DFT results

## antiperovskite MgCCo3, magnetic ordering: ferromagnetic
PBE results
lattice constant a: 3.771 Å
density: 6.597 g cm⁻³
mean nearest-neighbour (NN) spacing: 2.042 Å
experiment: MgCCo3 (Pm-3m): a = 3.802 Å (powder X-ray diffraction)

## Fe2CoNiB2 (Pma2)
PBEsol results
lattice constant a: 4.190 Å
b-axis length: 4.944 Å
c-axis lattice parameter: 4.942 Å
density: 8.141 g cm⁻³
mean nearest-neighbour (NN) spacing: 2.108 Å
shortest bond length from Ni to its first coordination sphere: 2.129 Å

## ordered Hf0.5Ti0.5VO4 (Cmm2), +1% equibiaxial strain in (010)
r²SCAN results
lattice constant a: 6.552 Å
b-axis length: 6.521 Å
c-axis lattice parameter: 6.056 Å
density: 5.856 g cm⁻³
mean nearest-neighbour (NN) spacing: 1.952 Å
shortest bond length from V to its first coordination sphere: 1.918 Å

## H1 Li1 O1 (R3m)
PBEsol results
lattice constant a: 3.404 Å
c-axis lattice parameter: 6.733 Å
density: 1.766 g cm⁻³
mean nearest-neighbour (NN) spacing: 1.302 Å
shortest bond length from O to its first coordination sphere: 0.985 Å
largest O–ligand distance in the first coordination shell: 0.985 Å
experiment: H1 Li1 O1 (P4/nmm): density = 1.46 g/cm³ (293 K)

## Al1 Gd1 Ho2 O6 (Cmc2_1)
PBE+U results
lattice constant a: 8.856 Å
b-axis length: 11.18 Å
c-axis lattice parameter: 5.407 Å

## ordered Mg0.5Cd0.25Zn0.25S (Pm)
PBEsol results
lattice constant a: 6.873 Å
b-axis length: 3.969 Å
c-axis lattice parameter: 6.913 Å
density: 3.316 g cm⁻³
mean nearest-neighbour (NN) spacing: 2.392 Å
angle β between the conventional lattice vectors a and c: 109.7 deg

## Cu3GaN (Pm-3m), at 5 GPa
r²SCAN results
lattice constant a: 3.893 Å
density: 7.722 g cm⁻³
mean nearest-neighbour (NN) spacing: 2.108 Å
shortest bond length from N to its first coordination sphere: 1.946 Å
largest N–ligand distance in the first coordination shell: 1.946 Å
volume change: -3.392 %

## Ba1 O9 Sr2 Ti3 (P4/mmm), +1.5% uniaxial strain parallel to [110]
PBEsol results
lattice constant a: 3.945 Å
c-axis lattice parameter: 11.72 Å
density: 5.464 g cm⁻³
mean nearest-neighbour (NN) spacing: 2.116 Å
shortest bond length from Ba to its first coordination sphere: 2.764 Å
largest Ba–ligand distance in the first coordination shell: 2.825 Å

## RbKRhF6 (F-43m)
PBEsol results
lattice constant a: 8.404 Å
density: 3.822 g cm⁻³
mean nearest-neighbour (NN) spacing: 2.160 Å
shortest bond length from Rb to its first coordination sphere: 2.976 Å
largest Rb–ligand distance in the first coordination shell: 2.976 Å

## ordered Cu3Sn0.5Si0.25Ge0.25 (Fmm2)
PBE results
lattice constant a: 8.505 Å
b-axis length: 11.06 Å
c-axis lattice parameter: 9.293 Å
density: 8.366 g cm⁻³
mean nearest-neighbour (NN) spacing: 2.594 Å
shortest bond length from Ge to its first coordination sphere: 2.624 Å

## cotunnite-type BaH2, -2.4% uniaxial strain parallel to [100]
PBEsol results
lattice constant a: 6.473 Å
b-axis length: 4.143 Å
c-axis lattice parameter: 7.724 Å
density: 4.468 g cm⁻³
mean nearest-neighbour (NN) spacing: 2.623 Å
shortest bond length from Ba to its first coordination sphere: 2.546 Å
experiment: BaH2 (Pnma): a = 6.81, b = 4.168, c = 7.87 Å (powder X-ray diffraction, on the paper's own axes); unstrained BaH2 (orthorhombic, Pnma): density = 4.16 g/cm³ (298 K)

## O3 Sr1 Ti1 (P4mm)
PBEsol results
lattice constant a: 3.888 Å
c-axis lattice parameter: 3.903 Å
density: 5.164 g cm⁻³
mean nearest-neighbour (NN) spacing: 2.074 Å
experiment: O3 Sr1 Ti1 (cubic, Pm-3m): density = 5.116 g/cm³ (single crystal, 293 K)